Computed values

ordered In₀.₇₅Ga₀.₂₅Sb in I4̄2m, tetragonal, -1% uniaxial strain along [110] by DFT (r2SCAN) -> strain energy Es 0.721 meV/atom, uniaxial stress (+ tensile, − compressive) -0.671 GPa
Kr in P6₃/mmc, hexagonal by SCAN0 -> computed bandgap energy 9.78 eV; vs observed: Kr (Fm-3m): optical gap 10.17 eV (n=1 exciton in vacuum-ultraviolet absorption)
Ru₂Al₃ in I4/mmm, tetragonal, at 7.5 GPa by r²SCAN+SOC -> density of states N(E) averaged over approximately EF ± 0.2 eV 0.228 states/eV per atom
W4IrPt3 in Fmm2 by PET-OMat-S (machine-learned potential) -> formation energy from the elements -0.27 eV per atom
Ti3Sn in Cmcm, at 8 GPa by DFT (r2SCAN) -> longest center-to-vertex distance in the Sn coordination polyhedron 2.996 Å, relative volume change -5.569 %
GaAl₂N₃ in Imm2, orthorhombic by DFT (r2SCAN) (remark: doubtful) -> electron band mass 0.27 m₀
CrC2 in P6/mmm, on the lattice of CrB2 by LDA (VWN) -> net magnetization 0.59 μB per atom
Ni₂Co₄Al₃ in P3̄m1, trigonal by vdW-DF-cx+SOC -> density of states N(E) averaged over approximately EF ± 0.2 eV 1.248 states/eV per atom, maximum local spin moment 0.988 μ_B, largest magnitude of the atomic orbital moment μL 0.050 μ_B